| compound | symmetry | case | method | remark | result | observed |
|---|---|---|---|---|---|---|
| ZrRuSb | F-43m | - | PBEsol+DMFT | - | highest long-lived on-site d-electron moment in the paramagnetic (PM) phase 0.127 μ_B; maximum equal-time d-shell moment 1.454 μ_B; QP mass enhancement 1.074 | - |
| Ti2MoAlN2 | Imm2 | at 16 GPa | DFT (r2SCAN) | - | distance from Ti to its farthest first-shell neighbor 2.049 Å; ΔV/V -7.072 % | - |
| 8H-CSi | No. 186 | +3% uniaxial strain parallel to [0001] | HSE06+BSE | - | refractive index at 589 nm including excitonic effects 2.747 | unstrained CSi (phase not stated): refractive index 2.7 |
| ordered ScSb₀.₂P₀.₈ | No. 71 | same cell size and shape as Y₅SbP₄ | DFT (r2SCAN) | without LO-TO splitting | highest-frequency Γ mode without LO–TO splitting 276 1/cm | - |
| Se₆Sn₃TaTe₂ | No. 10 | - | r2SCAN+rVV10 | without LO-TO splitting | highest-frequency Γ mode without LO–TO splitting 250 1/cm | - |
| alpha-SnS | Pnma | +2% uniaxial strain along [001] | PET-OMat-S (machine-learned potential) | - | average lattice thermal conductivity at 300 K 1.731 W/(m·K); Tr(κ_L)/3 at 300 K with zero isotopic mass variance 1.763 W/(m·K) | unstrained SnS (Pnma): thermal conductivity 2.42 W/(m K) (single crystal, 300 K, light flash and DSC) |
| Nb4ZnSnC2 | P-6m2 | - | DFT (PBEsol) | - | lowest ω_opt(Γ) (< 0 if imaginary) 68.20 1/cm; basal-plane ρ_e-ph at 300 K 32.65 uOhm cm; c-axis resistivity due to electron-phonon scattering at 300 K 54.23 uOhm cm; electron-phonon coupling constant λ 0.496; average distance an electron travels between collisions at 300 K 4.204 nm | - |
| YInSi2O7 | C2 | - | DFT (PBEsol) | - | static dielectric constant ε_0 9 | - |
| AlGa₂K₃O₆ | No. 12 | - | DFT (PBEsol) | - | G_VRH 67.98 GPa; VRH Young's modulus 172.1 GPa; ν_VRH 0.266; polycrystalline longitudinal elastic wave velocity v_l 6.900 km/s; polycrystalline transverse sound velocity 3.897 km/s | - |
| Sn2SiGeSe6 | P21 | - | rVV10 | - | average volume per atom 28 A^3/atom | - |
| ordered In₀.₅Ga₀.₁₂₅Al₀.₃₇₅Sb | No. 115 | - | DFT (LDA) | doubtful: the gap is so narrow that the bands may be crossed or inverted | calculated direct gap E_g,dir 0.109 eV | - |
| Pb₃SeTe₃Zn | No. 6 | - | HSE03 | - | calculated direct gap E_g,dir 1.361 eV; orientationally averaged effective hole mass (harmonic average) 0.567 m0 | - |